Simulation summary

Formula; Symmetry; Functional; Result; experimental value
NbRhPtZn; I-4m2; r2SCAN; "ρ0λ within the basal plane 36.16 10⁻¹⁶ Ω m²; bulk resistivity × MFP, c direction 15.61 10⁻¹⁶ Ω m²"; -
PdSnTe2; R-3m; r2SCAN; "ρ0λ within the basal plane 10.78 10⁻¹⁶ Ω m²; bulk resistivity × MFP, c direction 9.569 10⁻¹⁶ Ω m²"; -
TiAuAl; P-6m2; r2SCAN+rVV10; "ρ0λ within the basal plane 18.85 10⁻¹⁶ Ω m²; bulk resistivity × MFP, c direction 8.280 10⁻¹⁶ Ω m²"; -
SrPdSi3; I4mm; PBEsol; "ρ0λ within the basal plane 12.93 10⁻¹⁶ Ω m²; bulk resistivity × MFP, c direction 21.63 10⁻¹⁶ Ω m²; VRH Poisson's ratio 0.292; polycrystalline longitudinal sound velocity 5.608 km s⁻¹; polycrystalline shear wave velocity 3.042 km s⁻¹; Debye temperature from elastic constants 384.2 K"; Debye temperature 359 K (polycrystal, calorimetric, low-temperature heat capacity)